Q: What does PBE give for TaK2SbO6 (space group Fm-3m, cubic)?
A: The electron effective mass is 0.35 m0.

Task: estimate the PBEsol result for wurtzite MgTe (space group P63mc).
Answer: volume per atom 33.4 Å³ per atom
In experiments on MgTe (P63mc), the volume is 32.42 Å³/atom (diffraction).

Q: What does PBEsol give for MnFeNi6 (space group P4/mmm) (+1% biaxial strain in the (001) plane)?
A: The volume per atom is 10.8 Å³ per atom.

Task: estimate the PBE result for MAX-phase GaNb2C (at the lattice parameters of Nb2AlC).
Answer: density of states within about 0.2 eV of the Fermi energy 0.436 states/eV per atom

Task: estimate the SevenNet-l3i5 (machine-learned potential) result for CuAu-I-type MnIr.
Answer: volume per atom 13.0 Å³ per atom
Experiment gives it a volume of 13.53 Å³/atom (diffraction).

Q: What does PBE give for In2PAs (space group P-4m2, tetragonal)?
A: The relative energy vs. the Pca21 polymorph is -118.5 meV per atom.

Q: What does PBEsol give for GeSi2N4 (space group Cc, monoclinic) (-2% biaxial strain parallel to (001))?
A: The calculated band-gap energy is 3.37 eV.

Task: estimate the r2SCAN result for In2CaSi2 (space group P4mm, tetragonal) (+2% biaxial strain parallel to (001)).
Answer: density of states within about 0.2 eV of the Fermi energy 0.185 states/eV per atom, strain energy Es 6.724 meV per atom and mean in-plane normal stress in the tension-positive convention 1.866 GPa